Calculated properties

RuPtPdNi [Pmmm] by PET-OMat-S (machine-learned potential) (remark: without LO-TO splitting) => highest zone-center phonon frequency 216 cm⁻¹
ordered Ge₀.₁₂₅Si₀.₈₇₅ [P4̄m2], -2% equibiaxial strain in (001) by GGA-PBE (remark: without LO-TO splitting) => highest zone-center phonon frequency 508 cm⁻¹
ZB InAs, -1.2% equibiaxial strain in (111) by PBEsol+D3(BJ) (remark: without LO-TO splitting) => highest zone-center phonon frequency 226 cm⁻¹ [expt.: unstrained InAs (F-43m): highest zone-centre phonon = 221.8 cm⁻¹ (polycrystal, 295 K, micro-Raman)]
ordered In₁.₅Al₀.₅O₃ [R3] by MACE-MPA-0 (machine-learned potential) (remark: without LO-TO splitting) => highest zone-center phonon frequency 607 cm⁻¹
ordered AlP₀.₅Sb₀.₅ [P4̄m2], +1.2% uniaxial deformation along [100] by PET-OMat-S (machine-learned potential) (remark: without LO-TO splitting) => highest zone-center phonon frequency 370 cm⁻¹
C1 Nb1 [Fm3̄m], using the VC cell parameters by GGA-PBEsol (remark: without LO-TO splitting) => highest zone-center phonon frequency 790 cm⁻¹
N3 Sc2 Y1 [I4/mmm] by BLYP (remark: without LO-TO splitting) => highest zone-center phonon frequency 572 cm⁻¹
ordered Hf₀.₅Zr₀.₅O₂ [Pc] by GGA-PBEsol (remark: without LO-TO splitting) => highest zone-center phonon frequency 725 cm⁻¹
Au2 S4 Sn1 Zn1 [I4̄2m] by PET-OMat-S (machine-learned potential) (remark: without LO-TO splitting) => highest zone-center phonon frequency 288 cm⁻¹
TlPbI3 [Pm-3m], at 4 GPa by rVV10 (remark: without LO-TO splitting) => highest zone-center phonon frequency 151 cm⁻¹
Cd3Zn [Pm-3m] by SevenNet-l3i5 (machine-learned potential) (remark: without LO-TO splitting) => highest zone-center phonon frequency 113 cm⁻¹
ordered Zr₀.₅Ti₀.₅Si [Pmmn] by PET-OMAD-S (machine-learned potential) (remark: without LO-TO splitting) => highest zone-center phonon frequency 398 cm⁻¹
AuBr [P42/ncm] by r2SCAN+rVV10 (remark: without LO-TO splitting) => highest zone-center phonon frequency 244 cm⁻¹
AlB2-type WB₂ by MACE-MPA-0 (machine-learned potential) (remark: without LO-TO splitting) => highest zone-center phonon frequency 822 cm⁻¹
ordered ZnSe₀.₅Te₀.₅ [P3m1] by GGA-PBEsol (remark: without LO-TO splitting) => highest zone-center phonon frequency 212 cm⁻¹
Nb2 O8 Ta1 V1 [Pm] by MACE-MPA-0 (machine-learned potential) (remark: without LO-TO splitting) => highest zone-center phonon frequency 699 cm⁻¹
wurtzite AlN by GGA-PBEsol (remark: without LO-TO splitting) => highest zone-center phonon frequency 712 cm⁻¹ [expt.: AlN (F-43m): highest zone-centre phonon = 646 cm⁻¹ (film, infrared spectroscopic ellipsometry)]
Mo1 Se2, atomically thin sheet by SCAN (remark: without LO-TO splitting) => highest zone-center phonon frequency 350 cm⁻¹
TiSiO4 [Cmmm], +3% biaxial strain in the (001) plane by rigid-ion Morse (force field) (remark: without LO-TO splitting) => highest zone-center phonon frequency 911 cm⁻¹
fluorite-type CoSi₂, -1.6% equibiaxial strain in (001) by r²SCAN (remark: without LO-TO splitting) => highest zone-center phonon frequency 360 cm⁻¹
C1 Si9 [I4̄m2] by GGA-PBE (remark: without LO-TO splitting) => highest zone-center phonon frequency 555 cm⁻¹
Bi1 Cu3 [Fm3̄m] by GGA-PBEsol (remark: without LO-TO splitting) => highest zone-center phonon frequency 133 cm⁻¹
HfO2 [P42/nmc], +3% shear strain between [100] and [001] by PET-OMAD-S (machine-learned potential) (remark: without LO-TO splitting) => highest zone-center phonon frequency 657 cm⁻¹ [expt.: unstrained HfO2 (monoclinic, P21/c): highest zone-centre phonon = 774 cm⁻¹ (highest Raman-active mode, Raman spectroscopy)]
GeSiC2 [P-6m2], -0.75% biaxial strain in the (0001) plane by PBE+D3(BJ) (remark: without LO-TO splitting) => highest zone-center phonon frequency 949 cm⁻¹